crystal & space group & case & method & remark & enthalpy of formation [eV/atom] & observed \\
\hline
Cs₂InBiBr₆ & No. 225 & - & PBE+D3(BJ) & doubtful: it includes the strain energy of another functional's geometry & -1.40 & - \\
HfTi2N3 & I4/mmm & - & PET-MAD-S 1.6 (machine-learned potential) & - & -1.96 & - \\
beta-Ge3N4 & P63/m & - & DFT (r2SCAN) & doubtful: it includes the strain energy of another functional's geometry & -0.17 & Ge3N4 (phase not stated): formation enthalpy = -61.9 kJ/mol (298 K) \\
SiAl₂ & No. 164 & - & PBE+D3 & doubtful: it includes the strain energy of another functional's geometry & 0.14 & - \\
MgHgZn₄O₆ & No. 8 & - & AM05 & - & -1.40 & - \\
gamma-GaSe & No. 160 & - & DFT (LDA) & - & -0.54 & GaSe (P-6m2): formation enthalpy = -159 kJ/mol (298 K) \\
Si₃AsP₂ & - & free-standing 2D crystal & DFT-PBE & - & -0.14 & - \\
orthorhombic PdSi & - & - & WC & doubtful: it includes the strain energy of another functional's geometry & -0.57 & formation enthalpy = -57.7 kJ/mol (298 K) \\